{"formula": "tetragonal PbCdSe2", "sg": "P-4m2", "xc": "SCAN", "remark": "doubtful", "hole mass (harmonic mean over directions) [m_e]": 0.751}
{"formula": "monoclinic Ga3AlSeTe2S3", "sg": "Cm", "xc": "PBEsol", "formation energy [eV per atom]": -0.55}
{"formula": "cubic LiScNiGe", "sg": "F-43m", "xc": "PBEsol+DMFT", "largest lasting moment of a d shell in the paramagnet [μB]": 0.018, "largest instantaneous moment of a d shell [μB]": 0.988}
{"formula": "hexagonal chromium disilicide", "case": "-3.6% [0001] uniaxial strain", "xc": "r²SCAN", "volume [Å³ per atom]": 11.4, "measured": "unstrained CrSi2 (P6422): volume = 12.02 Å³/atom (diffraction)"}
{"formula": "tetragonal Nb2Pd", "sg": "P4/nmm", "xc": "PBEsol", "resistivity from phonons at 300 K (in the basal plane) [μΩ cm]": 18.59, "resistivity from phonons at 300 K (along c) [μΩ cm]": 30.76, "electron-phonon coupling constant λ": 0.535, "electrons' mean free path at 300 K [nm]": 5.580}
{"formula": "tetragonal GaB2N2P", "sg": "I-4m2", "case": "(001) plane strained biaxially by +1.2%", "xc": "PBEsol", "remark": "without LO-TO splitting", "highest zone-center phonon frequency [cm⁻¹]": 910}
{"formula": "Sr2AgAl", "sg": "Fm-3m", "xc": "HSE06", "remark": "doubtful: it includes the strain energy of another functional's geometry", "formation energy [eV per atom]": -0.12}
{"formula": "trigonal Zr3S4Te2", "sg": "P3m1", "case": "(0001) plane strained biaxially by -3%", "xc": "r2SCAN+D3(BJ)", "lowest optical phonon at the zone centre (negative if imaginary) [cm⁻¹]": 21.40}
{"formula": "orthorhombic Sc3Co2PdAg3Zn3", "sg": "Imm2", "xc": "r²SCAN", "density [g/cm³]": 7.596, "mean distance to the nearest neighbour [Å]": 2.716, "lattice constant a [Å]": 4.478, "lattice constant b [Å]": 13.43, "lattice constant c [Å]": 6.388, "mean distance from Pd to its 8 nearest neighbours [Å]": 2.786}
{"formula": "tetragonal Ba2MgTe2F2", "sg": "P-4m2", "xc": "PBEsol+D3", "remark": "without LO-TO splitting", "highest zone-center phonon frequency [cm⁻¹]": 320}
{"formula": "RbRhSe2", "sg": "R-3m", "xc": "HSE06", "computed band gap [eV]": 1.80}
{"formula": "trigonal Pd4Se3S5", "sg": "P3m1", "xc": "LDA", "remark": "doubtful: it includes the strain energy of another functional's geometry", "formation energy [eV per atom]": -0.37}